Simulation summary

(100)-oriented tetragonal SrCaGe surface in P4/nmm, tetragonal, film thickness 22.0 Å by TASK → E_vac − E_VBM 2.5 eV
MgCdTe2 in R3m by mBEEF (remark: doubtful: it includes the strain energy of another functional's geometry) → ΔH_f -0.8 eV/atom
monoclinic TiMn₂S₆ in C2/m, monoclinic by r2SCAN+rVV10 → max. atomic spin moment m_s 3.066 μB
(110)-oriented orthorhombic BaHg₂ surface in Imma, orthorhombic, film thickness 8.6 Å by r²SCAN → E_vac − E_F 2.8 eV
L1₂-ordered Pt₃Ag by PET-OMat-S (machine-learned potential) → average volume per atom 16 Å3/atom [experimental value: volume = 14.83 Å³/atom (diffraction)]
cubic LaScNi₄ in F4̄3m, cubic, Ta atom occupying a Sc lattice site, 1-in-4 replacement by HSE → electronic density of states near the Fermi level (within about 0.4 eV) 0.533 states/eV per atom
orthorhombic Ti₅In₃ in Cmmm, orthorhombic by r²SCAN → cell length a 8.422 Å, b lattice parameter 8.510 Å, cell parameter along the c axis 4.147 Å
tetragonal Pd₁₂In₃Sn in P4/mmm, tetragonal, neutral In vacancy (site 1 of 2), 32-atom supercell, referenced to the pure elements by r2SCAN+SOC (remark: doubtful: it includes the strain energy of another functional's geometry) → defect formation energy 3.4 eV
cubic Cu₃AsSe₄ in P4̄3m, cubic, Si atom occupying an As lattice site, 1-in-8 replacement by DFT-LDA → electronic density of states near the Fermi level (within about 0.4 eV) 0.467 states/eV per atom
(112̄0)-oriented rhombohedral ordered AlP₀.₅As₀.₅ surface in R3̄m, rhombohedral, film thickness 3.6 Å by DFT-LDA (remark: doubtful: it includes the strain energy of another functional's geometry) → surface energy γ 0.7 J m⁻²
(100)-oriented tetragonal BaNiSnGe₂ surface in I4mm, tetragonal, film thickness 9.1 Å by GGA-PBEsol → surface energy γ 0.8 J m⁻²
rhombohedral ordered K₂.₅Li₀.₅Sb in R3̄m, rhombohedral by GGA-PBEsol → computed E_g (direct) 0.749 eV
orthorhombic Ca₂Ag₂Al₅Ga in Amm2, orthorhombic by GGA-PBEsol → average volume per atom 20 Å3/atom
TiV2Ru in F-43m, (110) surface, 4.2 Å film by GGA-PBEsol → surface energy γ 2.6 J m⁻²
tetragonal Cs₂MoOCl₅ in I4mm, tetragonal by GGA-PBEsol → m_e* 1.81 m_0
tetragonal Ta₂V₂Si₄As₃P in I4mm, tetragonal by GAM → ΔH_f -0.5 eV/atom